First-principles data

Nb₂WVO₈ (Cmmm, No. 65)
functional: HSE
remark: not the ground state; doubtful: it includes the strain energy of another functional's geometry
E_f: -2.46 eV per atom

ordered CoGa₀.₈Al₀.₂ (P4/mmm, No. 123), -0.75% uniaxial strain along [110]
functional: r2SCAN+rVV10
E(ε) − E(0): 0.547 meV per atom
stress along the uniaxial loading direction (positive for tension): -2.067 GPa

CuN₂ (R-3m, No. 166), on the lattice of CuO2
functional: r2SCAN+D3(BJ)
N(E) within ~0.2 eV of EF: 0.460 states/eV per atom
average Fermi velocity: 3.840 10⁵ m/s

bismuth(III) selenide (R-3m, No. 166), at 2 GPa
functional: r²SCAN
lattice parameter along the a axis: 4.098 Å
cell parameter along the c axis: 27.46 Å
crystal density: 8.170 g/cm³
mean nearest-neighbor separation: 2.886 Å
measured: Bi2Se3 (rhombohedral alpha, R-3m) at ambient pressure: a = 4.143, c = 28.636 Å (hexagonal setting); Bi2Se3 (rhombohedral, R-3m) at ambient pressure: density = 7.66 g/cm³ (293 K)

thionyl dichloride (P2₁/c, No. 14), at 4 GPa
functional: HSE03
calculated band gap Eg: 4.60 eV

C₅H₁₂N₂S (P2₁/c, No. 14), at 1 GPa
functional: r2SCAN+D3(BJ)
volume per atom: 8.1 Å^3/atom
measured: C5H12N2S (P21/c) at ambient pressure: volume = 9.82 Å³/atom (293 K, diffraction)

CH7Ga3O (P-1)
functional: r2SCAN+D3(BJ)
harmonic mean of the directional hole effective masses: 0.930 m₀
G_VRH: 2.59 GPa
aggregate Young's modulus Y (VRH): 6.64 GPa
ν (Hill average): 0.284

NpPd₂Si₂ (I4/mmm, No. 139)
functional: HSE
N(E) within ~0.4 eV of EF: 0.548 states/eV per atom
maximum site-projected spin moment: 3.316 μ_B